Simulation summary

compound, symmetry, system, method, remark, result, observed
Zn2CdMg2O5, "C2, No. 5", "substitutional indium on the cadmium site (InCd), site fraction 1/4", PBEsol, -, calculated width of the largest electronic gap close to EF 1.109 eV; calculated energy of the lowest unoccupied state relative to the highest occupied state 0.000 eV, -
WAlO4, C2/m, "Pt substituting for Al, 1 in 8", HSE06, -, calculated width of the largest electronic gap close to EF 0.945 eV; calculated energy of the lowest unoccupied state relative to the highest occupied state 0.666 eV; net magnetic moment of the simulation cell (spin only) 0.999 μB; maximum spin magnetic moment on a single atom 0.406 μB, -
Al3BNP3, "Cm, No. 8", -, MGGAC, -, calculated width of the largest electronic gap close to EF 1.080 eV; calculated energy of the lowest unoccupied state relative to the highest occupied state 1.080 eV, -
calcium molybdate, "I41/amd, No. 141", -, r2SCAN0, -, calculated width of the largest electronic gap close to EF 6.492 eV; calculated energy of the lowest unoccupied state relative to the highest occupied state 6.492 eV, "CaMoO4 (I41/a): band gap 4.76 eV (single crystal, optical absorption edge)"
Zn2Sn3CdO6, "Cm, No. 8", "neutral oxygen self-interstitial (O_{i}), supercell of 24 atoms", rVV10, -, calculated width of the largest electronic gap close to EF 1.225 eV; calculated energy of the lowest unoccupied state relative to the highest occupied state 1.225 eV, -
Ag2ClBr, I-42d, -, r2SCAN, -, calculated width of the largest electronic gap close to EF 1.543 eV; calculated energy of the lowest unoccupied state relative to the highest occupied state 1.543 eV, -
LaLuO3, Pnma, "Sr substituting for La, 1 in 8", r2SCAN, -, calculated width of the largest electronic gap close to EF 4.701 eV; calculated energy of the lowest unoccupied state relative to the highest occupied state 0.000 eV, "undoped LaLuO3 (perovskite, Pnma): optical gap 5.6 eV"
BiTa3K4O12, "Im-3m, No. 229", -, evGW@r2SCAN, -, calculated width of the largest electronic gap close to EF 2.735 eV; calculated energy of the lowest unoccupied state relative to the highest occupied state 2.735 eV, -
Cd5MgTe6, "P2, No. 3", "substitutional zinc on the cadmium site (ZnCd) (site 3 of 3), site fraction 1/10", DD-RSH-CAM, -, calculated width of the largest electronic gap close to EF 2.107 eV; calculated energy of the lowest unoccupied state relative to the highest occupied state 2.107 eV, -
LaSF, P4/nmm, "N substituting for S, 1 in 8", PBEsol0, -, calculated width of the largest electronic gap close to EF 2.751 eV; calculated energy of the lowest unoccupied state relative to the highest occupied state 2.751 eV; net magnetic moment of the simulation cell (spin only) 1 μB; maximum spin magnetic moment on a single atom 0.867 μB, "undoped LaSF (P4/nmm): band gap 2.71 eV (powder, diffuse reflectance)"
Cd2MgSe3, "P1, No. 1", "substitutional bismuth on the selenium site (BiSe) (site 1 of 6), site fraction 1/12", HSE06, doubtful, calculated width of the largest electronic gap close to EF 0.304 eV; net magnetic moment of the simulation cell (spin only) 1 μB, -
FeSeS, "P213, No. 198", "neutral hydrogen interstitial (H_{i}), supercell of 24 atoms", HSE06, -, calculated width of the largest electronic gap close to EF 1.276 eV; calculated energy of the lowest unoccupied state relative to the highest occupied state 0.000 eV, -
rhombohedral LaGaO3, R-3c, -, MN12-SX, -, calculated width of the largest electronic gap close to EF 5.901 eV; calculated energy of the lowest unoccupied state relative to the highest occupied state 5.901 eV, "LaGaO3 (orthorhombic perovskite, Pnma): band gap 4.4 eV"
Zn5STe4, "Cm, No. 8", "substitutional chlorine on the tellurium site (ClTe) (site 2 of 2), site fraction 1/12", HSE06, -, calculated width of the largest electronic gap close to EF 1.829 eV; calculated energy of the lowest unoccupied state relative to the highest occupied state 0.000 eV, -
PdK2S2, "Immm, No. 71", "substitutional copper on the palladium site (CuPd), site fraction 1/7", HSE06, -, calculated width of the largest electronic gap close to EF 1.666 eV; calculated energy of the lowest unoccupied state relative to the highest occupied state 1.666 eV; net magnetic moment of the simulation cell (spin only) 1 μB; maximum spin magnetic moment on a single atom 0.439 μB, -
Cs2AsBr5, "I4mm, No. 107", "substitutional barium on the cesium site (BaCs), site fraction 1/8", PBEsol, -, calculated width of the largest electronic gap close to EF 2.423 eV; calculated energy of the lowest unoccupied state relative to the highest occupied state 0.000 eV, -